Within LDA, ilmenite-type MgGeO3 (+0.75% [11-20] uniaxial strain) is found to have a strain energy E_s of 0.446 meV atom⁻¹ and a stress along the uniaxial loading direction (positive for tension) of 2.283 GPa.
Within PBE, Ba2HfNbO6 (P4/mmm) is found to have a DOS near E_F (about ±0.2 eV) of 0.255 states/eV per atom.
CsLiZnF4 (P4/mmm) was studied in r²SCAN, where its effective mass of electrons equals 0.55 m₀.
Experimentally, InSb (P63mc) has a = 4.571, c = 7.522 Å (nanostructure, X-ray diffraction). Experimentally, InSb (zincblende, F-43m) has a density of 5.7751 g/cm³ (300 K). Within PBE, wurtzite InSb (P63mc) is found to have a ρ of 5.377 g/cc, a mean nearest-neighbor separation of 2.871 angstrom, a lattice constant a of 4.681 angstrom, a c lattice constant of 7.699 angstrom and a shortest distance between indium and a neighbouring atom of 2.871 angstrom.
In the lab, InN (P63mc) shows a band gap of 0.67 eV (direct). wurtzite InN (P63mc) was studied in B3LYP, where its calculated band gap equals 1.12 eV.
In the lab, FeCo (Pm-3m) shows a = 2.857 Å (CsCl type) and a density of 8.23 g/cm³ (wairauite, calculated from X-ray cell). alpha′-FeCo was studied in PBEsol, where its lattice constant a equals 2.799 angstrom, its ρ equals 8.690 g/cc and its mean nearest-neighbor separation equals 2.424 angstrom.
Hg2SeTe (P3m1) was studied in LAK, where its average volume per atom equals 34.8 Å^3/atom.
ordered Ge1.5Si1.5N4 (C2) was studied in r²SCAN, where its effective mass of electrons equals 0.37 m₀.